crystal, symmetry, system, method, volume [Å³/atom], experiment
β-tellurium trioxide, -, +1.2% biaxial strain in the (0001) plane, DFT-r2SCAN, 11.7, unstrained TeO3 (R-3c): volume 11.27 Å³/atom (diffraction)
Rb4AuBr3, Cmmm, -, PET-OMAD-S (machine-learned potential), 40.3, -
Pb4CdS4Se, "R3m, rhombohedral", -, DFT-PBEsol, 24.9, -
Cd5SeTe4, R3m, -, DFT (LDA), 32.3, -
LiCdBiF6, P3, -, DFT-r2SCAN, 11.9, -
ordered Mg0.75Zn0.25O, "Cmmm, orthorhombic", -1% biaxial strain in the (001) plane, rigid-ion Morse (force field), 9.3, -
NaCuHgSnSe4, I-4, +2.4% biaxial strain in the (110) plane, DFT-HSE06, 28.5, -
Co2Ni3Ag, "P4/mmm, tetragonal", +1.5% biaxial strain in the (001) plane, SevenNet-0 (machine-learned potential), 12.3, -
CdInGaSe2Te2, "C2, monoclinic", at 4 GPa, DFT-r2SCAN, 28.4, -
Sr3AsP, "Pmmn, orthorhombic", -, DFT-HSE06, 32.3, -
CdAl4P4Se, "R3m, rhombohedral", -, DFT-r2SCAN, 21.8, -
γ-indium monoselenide, "R3m, rhombohedral", -, vdW-DF2, 33.8, -
NiAs-type PtSn, -, -1.5% biaxial strain in the (0001) plane, SG4, 19.5, unstrained PtSn (P63/mmc): volume 19.78 Å³/atom (diffraction)
Cs2FeF5, "P4/mmm, tetragonal", -, HISS, 22.1, -
CaPtAgGe2, I-4m2, -, DFT-HSE06, 19.6, -
ordered In0.6Ga0.4As0.4P0.6, "R3m, rhombohedral", -, DFT-HSE06, 24.6, -
La3As2Bi, P-3m1, -, SCAN, 31.7, -
YHBr2, P63/mmc, -2.4% biaxial strain in the (0001) plane, PET-MAD-S 1.6+D3(BJ) (machine-learned potential), 21.2, -
TaNbCo2Si2, P-4m2, -1.5% biaxial strain in the (001) plane, DFT-r2SCAN, 14.3, -
BiSbAs2, "R3m, rhombohedral", -, r²SCAN+rVV10, 28.2, -
B4 magnesium selenide, -, -3% biaxial strain in the (10-10) plane, BLYP, 27.3, -
WCo3Al2, "P4/mmm, tetragonal", -0.75% biaxial strain in the (001) plane, AM05, 11.5, -
cubic BaZrO3, Pm-3m, -, DFT (LDA), 14.3, volume 14.73 Å³/atom (diffraction)
ordered Si0.5Sn0.5, "Iba2, orthorhombic", -, HSE12s, 24.4, -